Crystal, Symmetry, Functional, V/N [Å^3/atom], experiment
CaScPt₂Al, I-4m2, DFT (r2SCAN), 20, -
Hf₃Pd₄Sb₄, Pm, DFT (r2SCAN), 21, -
Ti₄Mo₂C₃S₃, C2/c, DFT (r2SCAN), 13, -
RbTl₂F₃, Pmc2₁, r2SCAN+rVV10, 21, -
Na₄Sn₄(C₂O₄)₃F₆, P-1, DFT (r2SCAN), 14, "volume = 14.02 Å³/atom (302 K, diffraction)"
MgAu₈Sn₂, Immm, DFT (r2SCAN), 19, -
Y6Cu5Au, Cmmm, DFT (r2SCAN), 21, -
CaAl3Si, I4mm, DFT (r2SCAN), 20, -
BaPdAuGe2, P4/nmm, DFT (r2SCAN), 22, -
SrPd₂InSn, P4/nmm, DFT (r2SCAN), 23, -
Rb₂CdBr₄, P2₁/m, r2SCAN+rVV10, 37, -
YNi2Ga3, P6/mmm, DFT (r2SCAN), 15, -